{"formula": "beta-Be3N2", "case": "+3% biaxial strain in the (0001) plane", "xc": "rMS-RPBEl", "calculated VBM–CBM gap [eV]": 3.70, "measured": "Be3N2 (Ia-3): band gap = 3.8 eV (film, ellipsometry)"}
{"formula": "Co2Pd6Ni", "sg": "Fmmm", "xc": "DFT-PBEsol", "near-Fermi-level density of states (DOS, window half-width ≈ 0.2 eV) [states/eV per atom]": 1.043, "spin polarization near the Fermi level [%]": -65.67, "largest atomic spin magnetic moment [Bohr magnetons]": 2.024}
{"formula": "monoclinic Ba2 Ca1 Sr1 Te4", "sg": "P2/m", "xc": "DFT-r2SCAN", "lattice parameter a [angstrom]": 8.333, "unit-cell parameter b [angstrom]": 4.812, "c-axis length [angstrom]": 8.348, "volumetric mass density [g cm⁻³]": 4.801, "average nearest-neighbor distance [angstrom]": 3.349, "angle between the a and c axes of the conventional cell [°]": 109.4}
{"formula": "monoclinic Mg3 S3 Te1 Zn1", "sg": "Pm", "xc": "mBJ", "onset of the high-absorption region (α ≥ 10/μm) [eV]": 4.308, "589 nm reflectivity [%]": 13.23, "refractive index at 589 nm": 2.143, "k at 589 nm": 0.000, "refractive index at 193 nm": 2.570, "k at 193 nm": 1.215}